DFT results

| Crystal | Symmetry | Case | Theory | Remark | Result | experiment |
|---|---|---|---|---|---|---|
| cubic CeLaRu₄ | F-43m | - | r2SCAN+rVV10 | doubtful | density of states within about 0.2 eV of the Fermi energy 0.869 states/eV per atom | - |
| rock-salt SnSe | Fm-3m | - | r2SCAN meta-GGA | - | B_0 54 GPa | SnSe (alpha-SnSe, GeS type, orthorhombic Pnma): bulk modulus 31.1 GPa (synchrotron powder XRD in DAC) |
| tetragonal NbNiAl₂ | I-4m2 | - | DFT (PBE) | - | density of states within about 0.2 eV of the Fermi energy 0.853 states/eV per atom; mean carrier speed at the Fermi energy 2.909 10⁵ m/s | - |
| cubic ScPb₂BiS₆ | Fm-3m | - | PET-OMAD-S (machine-learned potential) | without LO-TO splitting | maximum zone-center phonon frequency (no LO-TO splitting) 389 1/cm | - |
| tetragonal ZrGeTe | P4/nmm | uniaxially strained by -2.4% along [001] | r2SCAN+rVV10 | - | strain-induced change in total energy 4.358 meV/atom; σ_uniaxial (tensile > 0) -3.095 GPa | - |
| monoclinic Ti₇NiSi₈ | Pm | - | DFT (PBEsol) | - | minimum first-shell distance around Ni 2.298 Å; longest center-to-vertex distance in the Ni coordination polyhedron 2.489 Å | - |
| monoclinic Cd₂VAsO₇ | C2/m | C2/m atomic arrangement with 100% mixed pairs | DFT (PBE) | doubtful: it includes the strain energy of another functional's geometry | relative energy vs. Cm ordering -0.606 meV/atom | - |
| Zr4S5Se3 | - | sheet, +1.6% biaxial strain in its plane | GFN1-xTB (tight binding) | - | directionally averaged hole effective mass (harmonic mean) 1.686 m₀; strain-induced change in total energy 4.222 meV/atom; average in-plane stress (tensile positive) 0.973 N/m | - |
| orthorhombic SrCr₂Ga₃ | Cmcm | - | DFT (PBE) | - | magnetization M 0.26 μ_B/atom | - |
| monoclinic Fe₂GaSb | P2₁ | -2.4% (001) biaxial strain | DFT (PBE) | - | lattice parameter a 4.747 Å; lattice constant b 4.807 Å; lattice parameter c 5.006 Å; crystal density 8.813 g/cm^3; mean NN distance 2.480 Å; minimum first-shell distance around Sb 2.507 Å | - |
| Tl2As2SnS6 | P-3 | -1.2% biaxial strain in the (0001) plane | HSE06@PBE | - | computed band gap E_g 1.80 eV | unstrained Tl2As2SnS6 (P-3): band gap 1.68 eV (powder, diffuse reflectance) |
| hafnium(IV) oxide (HfO₂) | - | sheet | DFT (PBE) | - | conduction band minimum below the vacuum level 3.06 eV | - |
| trigonal Ba₂CoCuO₆ | P-3m1 | uniaxially strained by -4.5% along [0001] | DFT (PBEsol) | doubtful | average lateral strain 0.871 % | - |
| GePbCSn | Pmm2 | - | DFT (PBE) | - | crystal density 6.980 g/cm^3; mean NN distance 2.388 Å; lattice parameter a 3.638 Å; lattice constant b 4.294 Å; lattice parameter c 6.253 Å; avg. NN distance at the Pb site (2 neighbors) 2.445 Å | - |
| trigonal In₂AlAs₂Bi | P3m1 | P = 3 GPa | r2SCAN meta-GGA | - | density of states within about 0.2 eV of the Fermi energy 0.060 states/eV per atom | - |
| cubic cesium chlorostannate (Cs₂SnCl₆) | Fm-3m | P = 1 GPa | GLLB-SC | - | effective mass of electrons 0.58 m₀ | - |